First-principles data

Task: estimate the DFT (PBEsol) result for Sc4FeCo [#123].
Answer: magnetic moment 0.10 μB per atom

Task: estimate the TASK result for MnOs3Al2 [Cmmm] (at 8 GPa).
Answer: magnetic moment 0.40 μB per atom

Q: What does LDA (VWN) give for MgFe2B2 [#139] (remark: not the ground state)?
A: The magnetic moment is 0.42 μB per atom.

Task: estimate the DFT (r2SCAN) result for Mn6AlGa [#115] (constrained to the V6AlGa lattice).
Answer: magnetic moment 2.54 μB per atom

Task: estimate the AM05 result for CoCrRhSe4 [#8] (up-up-down spin configuration).
Answer: magnetic moment 0.12 μB per atom

Task: estimate the hybrid DFT (HSE06) result for CrNi5Cu2 [#139] (remark: doubtful: it relaxed to a cell whose proportions differ from the given one's by over 8%).
Answer: magnetic moment 0.87 μB per atom

Q: What does DFT (r2SCAN) give for Cs2NiRhS4 [P2/c] (-3% uniaxial strain along [010])?
A: The magnetic moment is 0.12 μB per atom.

Task: estimate the TASK result for UPSe [#129].
Answer: magnetic moment 0.80 μB per atom
As measured, UPSe (I4/mmm) has a saturation moment per atom of 0.3433 μB (5 K, spontaneous moment from easy-axis magnetisation).

Task: estimate the DFT (r2SCAN) result for Zr6TiV3Ag2 [#107] (remark: doubtful).
Answer: magnetic moment 0.38 μB per atom

Q: What does HISS give for LaNiO6Br [#149] (remark: not the ground state)?
A: The magnetic moment is 0.22 μB per atom.

Q: What does DFT (r2SCAN) give for CrRhPtPd [#99]?
A: The magnetic moment is 0.00 μB per atom.

Q: What does DFT (PBEsol) give for TbPtP [#216]?
A: The magnetic moment is 2.00 μB per atom.

Task: estimate the DFT-LDA result for FeF2 [I4/mmm].
Answer: magnetic moment 0.00 μB per atom
When FeF2 (amorphous) is measured, the saturation moment per atom is 1.3 μB (film, approximate; saturated at high field, below 21 K, magnetization).

Q: What does DFT (PBEsol) give for FeCo5Ga2 [#139] (under uniaxial strain of +1% in the [100] direction)?
A: The magnetic moment is 1.14 μB per atom.

Task: estimate the DFT (r2SCAN) result for IrFe8 [#139] (remark: doubtful: it relaxed to a cell whose proportions differ from the given one's by over 8%).
Answer: magnetic moment 2.60 μB per atom

Q: What does rev-vdW-DF2 give for TiMoZrS3Se3 [#146]?
A: The magnetic moment is 0.09 μB per atom.

Q: What does DFT-LDA give for MnFe [Cmme]?
A: The magnetic moment is 1.38 μB per atom.

Task: estimate the LDA+SOC result for Zr2FeZn3 [#194].
Answer: magnetic moment 0.14 μB per atom

Task: estimate the DFT-LDA result for Sc5Co4Ga [#123].
Answer: magnetic moment 0.00 μB per atom

Task: estimate the DFT (PBEsol) result for CoCu [C2].
Answer: magnetic moment 0.81 μB per atom

Task: estimate the DFT (PBEsol) result for Nb2CoIrNi8 [#115] (+1.6% strain along [100], no Poisson relaxation).
Answer: magnetic moment 0.25 μB per atom

Q: What does DFT (PBEsol) give for Mn2Co2Ni3 [Cmmm] (remark: not the ground state)?
A: The magnetic moment is 1.13 μB per atom.

Q: What does DFT (PBEsol) give for Ru6Cu2IrCo6 [#8] (under uniaxial strain of +0.8% in the [001] direction) (remark: not the ground state)?
A: The magnetic moment is 0.45 μB per atom.

Q: What does r2SCAN+rVV10 give for CrSiSe3 [R-3]?
A: The magnetic moment is 0.60 μB per atom.